Simulation summary

| crystal | space group | case | measured | method | remark | result |
|---|---|---|---|---|---|---|
| CdPb<sub>3</sub>O<sub>4</sub> | #99 | - | - | r²SCAN+rVV10 | - | electron band mass 0.48 mₑ |
| PtPd<sub>2</sub> | #164 | cobalt-on-platinum substitution (CoPt), 1/9 substitution | - | MACE-MPA-0 (machine-learned potential) | - | substitution energy 0.00 eV |
| ordered Zr<sub>0.5</sub>Ti<sub>0.5</sub>O<sub>2</sub> | #13 | (001) facet, 10.2 Å thick | bulk Zr0.5Ti0.5O2 (alloy, Pbcn): band gap 3.65 eV (diffuse reflectance at room temperature) | DFT-HSE06 | - | calculated direct gap E<sub>g</sub>,dir 3.881 eV |
| stishovite (SiO<sub>2</sub>) | #136 | - | optical gap 8.75 eV (single crystal, 290 K, optical absorption threshold) | DFT-PBE | - | calculated bandgap 5.01 eV |
| WMoSe<sub>3</sub>S | - | 2D sheet | - | r²SCAN+rVV10 | doubtful | CBM depth below vacuum 3.60 eV |
| ordered In<sub>0.5</sub>Ga<sub>0.5</sub>N | #156 | (11-20) facet, 10.1 Å thick | - | PBE+D4 | - | ionization energy 5.34 eV |
| altaite (PbTe) | - | (110) facet, 9.1 Å thick | PbTe (Fm-3m): ionisation energy 5 eV (photoemission threshold) | DFT-PBEsol | - | ionization energy 4.73 eV |
| Sn<sub>2</sub>Si<sub>2</sub>Ge<sub>3</sub>C | #8 | (010) facet, 5.8 Å thick | - | DFT-PBE | - | work function φ 4.40 eV |
| TiSiC<sub>2</sub> | #186 | - | - | PET-OMAD-S (machine-learned potential) | - | cell volume per atom 11.6 Å3/atom |
| Hf2Zr3N5 | C2/m | - | - | DFT-PBEsol | - | a 10.65 angstrom; lattice constant b 3.200 angstrom; unit-cell edge length c 7.847 angstrom |
| PdNiGe2 | Pmn21 | (100) surface, 5.3 Å film | - | DFT-PBEsol | - | surface energy γ 1.42 J/m² |
| HfSiSe | #129 | (100) facet, 5.3 Å thick | - | DFT-PBE | - | work function φ 4.66 eV |
| alpha-Hg<sub>2</sub>MoO<sub>4</sub> | - | 2D sheet, 2-layer | - | rev-vdW-DF2 | - | calculated bandgap 1.97 eV |
| Pd<sub>4</sub>SnPbGe<sub>2</sub> | #9 | - | - | LDA (VWN) | - | electronic DOS in a window of about ±0.4 eV centered on the Fermi energy 0.294 states/eV per atom |
| Ga3AlIn2N6 | P31m | (10-10) surface, 4.9 Å film | - | DFT-PBEsol | - | CBM depth below vacuum 4.45 eV |
| alpha-PbF<sub>2</sub> | #62 | (010) facet, 9.6 Å thick | - | DFT-r2SCAN | - | CBM depth below vacuum 1.66 eV |